First-principles data

Crystal; Symmetry; Case; Functional; Electron affinity [eV]; experiment
KSrCO3F; P-6m2; (11-20) surface, 5.2 Å film; r2SCAN+D3(BJ)-ATM; 1.27; -
YAlO₃ (112̄0) surface; R3̄c; 5.3 Å film; WC; 2.09; -
B1 PbTe (0 0 1) surface; -; 16.1 Å film; r²SCAN; 3.57; PbTe (Fm-3m): electron affinity = 4.6 eV (photoemission)
Mg₂AsI (112̄0) surface; R3m; 8.9 Å film; PBE+D3; 3.80; -